How well do first-principles methods describe beta-SrSi2 (I41/amd)?

Formation energy. Calculations give -0.337 eV/atom with HSE06, -0.366 eV/atom with PET-OMat-S (machine-learned potential), -0.413 eV/atom with r2SCAN, -0.341 eV/atom with optB88-vdW, -0.427 eV/atom with PET-MAD-S 1.6 (machine-learned potential), -0.367 eV/atom with PBE, -0.36 eV/atom with the RPA on formation and cohesion (on PBEsol's orbitals), -0.447 eV/atom with r2SCAN+D3(BJ), -0.364 eV/atom with MACE-MPA-0 (machine-learned potential), -0.428 eV/atom with PET-OMAD-S (machine-learned potential), -0.456 eV/atom with TM, -0.434 eV/atom with PBEsol, -0.413 eV/atom with OFR2 and -0.387 eV/atom with SevenNet-0 (machine-learned potential). Experiment gives -120.9 kJ/mol, or -0.4177 eV/atom (formation enthalpy, 298 K, Knudsen effusion mass spectrometry and weight loss).

Lattice constant a. Calculations give 4.391 Å with PBEsol, 4.465 Å with PBE and 4.447 Å with r2SCAN. In the lab it is 4.438 Å (α-ThSi2 type) and 4.429 Å (diffraction).

Volume. Calculations give 23.2 Å³/atom with SevenNet-0 (machine-learned potential), 22.32 Å³/atom with r2SCAN+D3(BJ), 21.55 Å³/atom with LDA, 23.04 Å³/atom with PET-OMat-S (machine-learned potential), 22.56 Å³/atom with HSE06, 22.06 Å³/atom with PBEsol, 22.77 Å³/atom with r2SCAN, 22.96 Å³/atom with PBE, 21.97 Å³/atom with TM, 23.01 Å³/atom with PET-MAD-S 1.6 (machine-learned potential), 22.02 Å³/atom with PET-OMAD-S (machine-learned potential), 22.92 Å³/atom with optB88-vdW, 22.39 Å³/atom with OFR2 and 23.26 Å³/atom with CHGNet 0.3.0 (machine-learned potential). Experiment gives 22.63 Å³/atom (diffraction).

Lattice constant c. Calculations give 13.82 Å with r2SCAN, 13.83 Å with PBE and 13.74 Å with PBEsol. Experiment gives 13.83 Å and 13.842 Å (diffraction).

Density. Calculations give 3.496 g/cm³ with r2SCAN, 3.465 g/cm³ with PBE and 3.604 g/cm³ with PBEsol. In the lab it is 3.51 g/cm³ (α-ThSi2 type, high-pressure high-temperature synthesised form, X-ray diffraction).

Superconducting temperature. Calculations give 0.2 K with anisotropic Eliashberg theory in PBEsol and 0.2 K with isotropic Eliashberg theory in PBEsol. Measurements give 3.1 K.